hexagonal MgO (magnesia) (space group P6_3mc) / TPSS / calculated band gap 3.6 eV [experimental value: MgO (Fm-3m): band gap 7.8 eV (direct)]
trigonal ordered ZnS0.75Se0.25 (space group P3m1), +1.2% shear deformation between [0001] and [1-100] / DFT-PBE / average distance from each atom to its closest neighbor 2.368 Å / smallest first-neighbour distance of zinc 2.350 Å / maximum first-shell bond length around zinc 2.476 Å
BiGe2SbS5, 2D sheet, both in-plane lattice constants changed by +1.5% / DFT-PBE / calculated E_g^dir 0.837 eV
orthorhombic ordered Mg0.25Hg0.75S (space group Amm2) / PET-MAD-S 1.6 (machine-learned potential) / G_VRH 13.85 GPa / VRH Young's modulus 38.34 GPa
rhombohedral BaTiNi2Sb2 (space group R3m), uniaxial strain ∥ [0001]: +1% / DFT-PBE / calculated band gap 0.0 eV
rhombohedral MgCdSn2O6 (space group R3), (11-20) in-plane biaxial strain of -1.5% / SevenNet-l3i5+D3(BJ) (machine-learned potential) / elastic strain energy 3.907 meV/atom / half-trace of the in-plane stress tensor (compression negative) -3.462 GPa
orthorhombic Mn2SiB (space group Pmn2_1) / MACE-MPA-0 (machine-learned potential) / G_VRH 85.55 GPa / VRH Young's modulus 221.0 GPa / ν (Hill average) 0.292 / v_L (polycrystal) 6.904 km/s / transverse wave speed c_T in a polycrystalline solid 3.744 km/s / Debye temperature (elastic) 575.0 K
rhombohedral YFeO3 (yttrium orthoferrite) (space group R-3c) / DFT-PBE / density of states within about 0.2 eV of the Fermi energy 0.720 states/eV per atom / spin polarization ratio near the Fermi energy -55.62 % / largest atomic spin magnetic moment 1.783 Bohr magnetons
tetragonal NbNO (space group I4_1md), (001) in-plane biaxial strain of +3% / AM05 / average volume per atom 13 Å³/atom [experimental value: unstrained NbNO (P21/c): volume 10.65 Å³/atom (diffraction)]
tetragonal ordered AlP0.6As0.4 (space group I-4m2) / DFT-PBEsol / bulk modulus B_0 81 GPa
trigonal AgAuBr2 (space group P3m1) / PET-OMat-S+D3(BJ) (machine-learned potential) / lowest zone-center optical phonon frequency (negative if imaginary) -65.40 cm-1
monoclinic ordered GeSe0.75S0.25 (space group Pc) / DFT (LDA) / electron effective mass m* 0.18 mₑ
CSi9 (space group I-4), +3% shear strain between [100] and [001] / DFT-r2SCAN / elastic strain energy 4.953 meV/atom / stress in shear 2.997 GPa
cubic VFeP (space group F-43m) / DFT-PBEsol (remark: doubtful: the gap is so narrow that the bands may be inverted) / hole effective mass (harmonic mean over directions) 0.997 mₑ
rhombohedral AgCrSSe (space group R3m), P = 1.5 GPa / PBEsol+U / magnetization M 0.8 μB/atom
HgBa2CuO4 (space group P4/mmm) / DFT-r2SCAN / lowest zone-center optical phonon frequency (negative if imaginary) 58.44 cm-1
triclinic Li2In2SiGe3O12 (space group P1) / MACE-MPA-0 (machine-learned potential) (remark: without LO-TO splitting) / maximum zone-center phonon frequency (no LO-TO splitting) 928 cm-1
ZnSiN2 (space group P3m1), +2.25% biaxial strain in the (0001) plane / DFT-PBE / relative change in the (0001) interplanar spacing -0.931 %
Rb2KAsF6 (space group Fm-3m), +2.25% shear strain between [001] and [110] / DFT-PBEsol (remark: doubtful) / hole effective mass (harmonic mean over directions) 1.883 mₑ
rhombohedral ordered GeS0.5Se0.5 (space group R-3m) / MACE-MPA-0 (machine-learned potential) / ΔH_f -0.2 eV/atom
orthorhombic FeCoNiSi6 (space group Imm2) / SevenNet-l3i5 (machine-learned potential) / average volume per atom 13 Å³/atom
cubic Pd (palladium) (space group Fm-3m) / optB86b-vdW / bulk modulus B_0 188 GPa [experimental value: bulk modulus 189 GPa (fcc, 293 K, adiabatic)]
rhombohedral In2Al2Sb3As (space group R3m) / DFT-PBE / ΔH_f -0.2 eV/atom
SrTiO3 (space group Imma), -1.6% biaxial strain in the (001) plane / DFT-PBE (remark: doubtful) / hole effective mass (harmonic mean over directions) 1.503 mₑ
trigonal Ge2C (space group P3m1) / DFT-PBEsol / unit cell dimension a 3.232 Å / c-axis lattice parameter 19.79 Å / mass per unit volume 5.833 g/cc / smallest first-neighbour distance of germanium 1.980 Å
tetragonal Sr2TiNbO6 (space group P4/mmm) / MACE-MPA-0 (machine-learned potential) / G_VRH 89.23 GPa / VRH Young's modulus 227.5 GPa / C11 283.6 GPa / C12 124.1 GPa / C13 94.31 GPa / C33 322.2 GPa
orthorhombic Cd2ZnF6 (space group Immm) / DFT-PBE / electron effective mass m* 0.38 mₑ
hexagonal-diamond germanium / DFT-r2SCAN (remark: without LO-TO splitting) / maximum zone-center phonon frequency (no LO-TO splitting) 300 cm-1 [experimental value: highest zone-centre phonon 299 cm⁻¹ (4-layer polytype, powder, Raman)]
HfZrO4 (space group Pc) / PW91 / ΔH_f -3.6 eV/atom
tetragonal BaMnSb2 (space group I4/mmm), (001) in-plane biaxial strain of +1.2% / DFT-PBE (remark: not the ground state; doubtful) / c-axis lattice parameter 24.23 Å / smallest first-neighbour distance of manganese 2.751 Å / maximum first-shell bond length around manganese 2.751 Å / relative change in the (001) interplanar spacing -1.562 % [experimental value: unstrained BaMnSb2 (D023, I4/mmm): a = 4.53, c = 24.34 Å]
orthorhombic VWSe4 (space group Cmmm) / DFT-PBE (remark: doubtful: it includes the strain energy of another functional's geometry) / ΔH_f -0.3 eV/atom
Al2AsSb (space group P4/mmm), on the lattice of Al2PSb / PET-MAD-S 1.6 (machine-learned potential) / G_VRH 39.22 GPa / VRH Young's modulus 102.7 GPa / C11 141.0 GPa / C12 86.21 GPa / C13 41.72 GPa / C33 183.9 GPa